Computed values

crystal, space group, system, method, remark, result, expt.
A15 Mo3Al, -, -, PET-OMat-S (machine-learned potential), -, wavenumber of the lowest-lying optical phonon at the Brillouin zone centre (negative if imaginary) 145.8 cm⁻¹, -
AgNbO3, C2/m, -, PET-OMat-S+D3(BJ) (machine-learned potential), -, wavenumber of the lowest-lying optical phonon at the Brillouin zone centre (negative if imaginary) -79.54 cm⁻¹, -
HfPtS2Se2, Pm, -2% uniaxial strain along [010], PBE+D3(BJ), -, wavenumber of the lowest-lying optical phonon at the Brillouin zone centre (negative if imaginary) 77.30 cm⁻¹, -
ordered YSc0.5In0.5N2, I4/mmm, +2% biaxial strain in the (110) plane, PET-OMAD-S+D3(BJ) (machine-learned potential), -, wavenumber of the lowest-lying optical phonon at the Brillouin zone centre (negative if imaginary) 85.60 cm⁻¹, -
Ca3HgO4, P4/mmm, -, DFT (PBEsol), -, wavenumber of the lowest-lying optical phonon at the Brillouin zone centre (negative if imaginary) 74.19 cm⁻¹, -
MoSSe, P-6m2, +2.25% shear strain between [11-20] and [1-100], PBE+D3(BJ), -, wavenumber of the lowest-lying optical phonon at the Brillouin zone centre (negative if imaginary) 32.77 cm⁻¹, -
TaNiSi, F-43m, -, AM05, -, wavenumber of the lowest-lying optical phonon at the Brillouin zone centre (negative if imaginary) 242.5 cm⁻¹, -
ordered InP0.5As0.25Sb0.25, P-4m2, at 8 GPa, PBE+D4, -, wavenumber of the lowest-lying optical phonon at the Brillouin zone centre (negative if imaginary) 22.06 cm⁻¹, -
Ba3P, P63/mcm, -, r2SCAN meta-GGA, -, wavenumber of the lowest-lying optical phonon at the Brillouin zone centre (negative if imaginary) 42.88 cm⁻¹, -
EuIn2Si2, P4mm, -, PET-OMat-S (machine-learned potential), -, wavenumber of the lowest-lying optical phonon at the Brillouin zone centre (negative if imaginary) 56.17 cm⁻¹, -
MoO3, Ama2, -, PBE+D3(BJ), -, wavenumber of the lowest-lying optical phonon at the Brillouin zone centre (negative if imaginary) 74.26 cm⁻¹; direction-averaged optical dielectric constant 4.245, MoO3 (Pnma): electronic permittivity = 5.7
InAlPAs, R3m, -, SevenNet-l3i5 (machine-learned potential), -, wavenumber of the lowest-lying optical phonon at the Brillouin zone centre (negative if imaginary) 77.65 cm⁻¹, -
GeCuPF, P4/mmm, -, PET-MAD-S 1.6 (machine-learned potential), -, wavenumber of the lowest-lying optical phonon at the Brillouin zone centre (negative if imaginary) -199.9 cm⁻¹, -
IrPt3Ge4, Pm, -, PET-OMat-S (machine-learned potential), -, wavenumber of the lowest-lying optical phonon at the Brillouin zone centre (negative if imaginary) 46.73 cm⁻¹, -
TaSbSe5, I4mm, -, MACE-MPA-0 (machine-learned potential), -, wavenumber of the lowest-lying optical phonon at the Brillouin zone centre (negative if imaginary) -40.82 cm⁻¹, -
ordered Si0.5Ge0.5, Pmma, "-3% biaxial strain in the (010) plane, other dimensions held", DFT (PBEsol), -, wavenumber of the lowest-lying optical phonon at the Brillouin zone centre (negative if imaginary) 79.29 cm⁻¹, -
ZrSiO4, I-4m2, -, MACE-MPA-0+D3(BJ) (machine-learned potential), -, wavenumber of the lowest-lying optical phonon at the Brillouin zone centre (negative if imaginary) 115.5 cm⁻¹, -
Ag2Se, I4/mmm, "+1% biaxial strain in the (001) plane, other dimensions held", DFT (PBE), -, wavenumber of the lowest-lying optical phonon at the Brillouin zone centre (negative if imaginary) 15.53 cm⁻¹, -
AgAlCl4, P-42c, -, PET-OMat-S (machine-learned potential), -, wavenumber of the lowest-lying optical phonon at the Brillouin zone centre (negative if imaginary) 24.93 cm⁻¹, -
ordered Ge0.75Si0.25, P3m1, "-1.5% uniaxial strain along [0001], other dimensions held", Tersoff (force field), -, wavenumber of the lowest-lying optical phonon at the Brillouin zone centre (negative if imaginary) 117.3 cm⁻¹, -
WC-type NbN, -, +3.6% shear strain between [1-100] and [11-20], r2SCAN meta-GGA, -, wavenumber of the lowest-lying optical phonon at the Brillouin zone centre (negative if imaginary) 515.3 cm⁻¹, -
sulvanite-type Cu3NbS4, -, +2% uniaxial strain along [001], AM05+U, -, wavenumber of the lowest-lying optical phonon at the Brillouin zone centre (negative if imaginary) 91.26 cm⁻¹, -
Ag4PdNiSn2, P-4m2, -, PET-OMat-S (machine-learned potential), doubtful: it relaxed to a cell whose proportions differ from the given one's by over 8%, wavenumber of the lowest-lying optical phonon at the Brillouin zone centre (negative if imaginary) 39.57 cm⁻¹, -
rosiaite (PbSb2O6), -, +0.8% biaxial strain in the (10-10) plane, r2SCAN meta-GGA, -, wavenumber of the lowest-lying optical phonon at the Brillouin zone centre (negative if imaginary) 67.57 cm⁻¹; direction-averaged optical dielectric constant 4.066; directionally averaged long-wavelength refractive index 2.017, "unstrained PbSb2O6 (P-31m): refractive index = 1.92 (at 589 nm, along c, immersion in Cargille liquids)"